PBEsol gives Ba3In2O5Se [P4/mmm] an orientationally averaged effective hole mass (harmonic average) of 0.669 m_0, a Hill shear modulus of 35.16 GPa, a VRH Young's modulus of 91.98 GPa, an elastic modulus C11 of 152.2 GPa and an elastic modulus C12 of 92.51 GPa. RPA@PBEsol predicts that Ti₂InGe [P4/mmm, no. 123] (remark: doubtful: it includes the strain energy of another functional's geometry) has a formation enthalpy of -0.34 eV atom⁻¹. LDA predicts that Si₂CGe [Cmm2, no. 35] (uniaxially strained by +3% along [001], zero transverse strain) has a density of states within about 0.4 eV of the Fermi energy of 0.058 states/eV per atom. r2SCAN gives Ir₃Fe [P6₃/mmc, no. 194] (remark: not the ground state) a computed electronic band gap of 0.00 eV. HSE06 predicts that ordered PbSe₀.₅Te₀.₅ [Fd3̄m, no. 227] has a formation enthalpy of -0.53 eV atom⁻¹. r2SCAN+D3(BJ)-ATM gives C₆H₂B₂Cl₂O₄ [P1̄, no. 2] (at 6 GPa) a volume of 10.2 Å³/atom. Experiment gives C6H2B2Cl2O4 (P-1) at ambient pressure a volume of 13.04 Å³/atom (100 K, diffraction). HSE06 gives TaMo₆Cr [Cm, no. 8] a computed electronic band gap of 0.00 eV. r2SCAN+rVV10 predicts that Ni₅ZnAl₂ [Cmmm, no. 65] has a density of states within about 0.2 eV of the Fermi energy of 0.297 states/eV per atom. TASK gives Ca2MnS3 [C2/m] (at 6 GPa) a highest spin magnetic moment among all atomic sites of 4.480 Bohr magnetons. MN12-SX predicts that Mg₄Cd₄Te₃SSe₄ [P1, no. 1] (constrained to the Mg₄Pb₄Te₃SSe₄ lattice) has a computed direct band gap of 1.933 eV. MACE-MPA-0 (machine-learned potential) gives Sr₂HfNiO₆ [P4/mmm, no. 123] (P4/mmm chemical order, 67% hetero-pairs) a ΔE relative to the Fm3̄m configuration of 10.60 meV atom⁻¹. PET-MAD-S 1.6+D3(BJ) (machine-learned potential) predicts that InGa₄P₄Sb [Imm2, no. 44] has a Debye temperature from elastic wave velocities of 341.9 K. r2SCAN gives Mn4FeCo3 [Pmmm] a net magnetization of 1.90 μB/atom. PBEsol+SOC predicts that PoCl₂ [P4/mmm, no. 123] (starting from the P4/mmm structure) has a density of states within about 0.2 eV of the Fermi energy of 0.285 states/eV per atom and a mean Fermi velocity ⟨v_F⟩ of 6.588 10⁵ m/s. r2SCAN gives ordered Mg₀.₂₅Hg₀.₇₅Se [Pmm2, no. 25] a mass density of 6.801 g/cc and a nearest-neighbor distance averaged over all atoms of 2.627 angstrom. WC gives Ti₃Fe₂Pd [P4/mmm, no. 123] a density of states within about 0.2 eV of the Fermi energy of 0.705 states/eV per atom.